PBE gives triclinic Cd4ZnHgSSe5 in P1 a formation energy of -0.57 eV per atom.
PBE predicts that P_Si (site 2 of 4) in trigonal MoSi2C3 in P3m1 (1-in-16 replacement) has a lattice constant a of 3.098 Å, a lattice constant c of 16.14 Å, a mean distance from the doped site to its 4 nearest neighbours of 1.836 Å and a change in volume per atom of -0.494 %.
r2SCAN gives N_C (site 4 of 4) in trigonal VSi3C4 in P3m1 (1-in-16 replacement) a density of states within about 0.4 eV of the Fermi level of 0.225 states/eV per atom, a spin polarisation near the Fermi level of 33.40 %, a net spin moment of the cell of 3.908 μB and a largest spin moment on one atom of 0.717 μB.
r2SCAN predicts that the (001) surface of CoNi4 in C2/m (10.5 Å film) has a density of states within about 0.2 eV of the Fermi level of 1.212 states/eV per atom, a spin polarisation near the Fermi level of -75.92 % and a largest spin moment on one atom of 1.914 μB.
HSE06 predicts that tetragonal PbZnO2 in P4mm has a calculated band gap of 2.71 eV.
PBE+D4 predicts that rhombohedral Ag5O6I in R-3c (remark: doubtful: it includes the strain energy of another functional's geometry) has a formation energy of -0.06 eV per atom.
HSE06@PBE predicts that orthorhombic Ga2AlSbAs2 (010) in Imm2 (18.8-Å-thick slab) has a calculated band gap of 1.11 eV.
PBE+D3(BJ) predicts that monoclinic Bi4Sb2Se3Te6 in Cm has a mean spacing of the layers of 9.870 Å.
PBEsol gives the (100) surface of TiNiGeV in Pmn21 (8.4 Å film) (remark: doubtful) a mean distance to the nearest neighbour of 2.450 Å, a distance between the film's outermost nuclei of 6.703 Å and a shortest distance between two atoms of 2.351 Å.
PBEsol gives tetragonal RuNiAl3 (100) in I4mm (9.2-Å-thick slab) a mean distance to the nearest neighbour of 2.461 Å, a distance between the film's outermost nuclei of 7.926 Å and a shortest distance between two atoms of 2.332 Å.
PBE gives As substituting for Si in TiPtSi in Pnma (25% As) (remark: doubtful) a net spin moment of the cell of 0.019 μB and a largest spin moment on one atom of 0.004 μB.
PBEsol gives Al_Zn in a sheet of ZnIn2S4 (ZIS) (1-in-4 replacement) a lattice constant a of 3.848 Å, a height between the outermost atoms of 9.515 Å, a mean distance from the doped site to its 3 nearest neighbours of 2.259 Å and a change in area per atom of -0.542 %.
PBEsol predicts that F substituting for O (site 3 of 4) in GeSi3O8 in P2/m (1 in 32) has a calculated widest gap near the Fermi level of 3.106 eV and a calculated gap between filled and empty levels of 0.000 eV.
PBE predicts that a neutral S-on-Se antisite (site 1 of 2) in Pb4SSe3 in Pmmm (32-atom cell, from the pure elements) (remark: doubtful: it includes the strain energy of another functional's geometry) has a formation energy of -0.04 eV.
LDA gives an isolated sheet of 3R-tungsten disulfide (thickness of 4 layers) (remark: doubtful) an ionization energy of 5.14 eV. In experiments on WS2 (R3m), the ionisation energy is 5.74 eV (film, 1 layer).
r²SCAN+D3(BJ) gives trigonal LiCuClBr (11-20) in P3m1 (3.9-Å-thick slab) an electron affinity of 2.29 eV.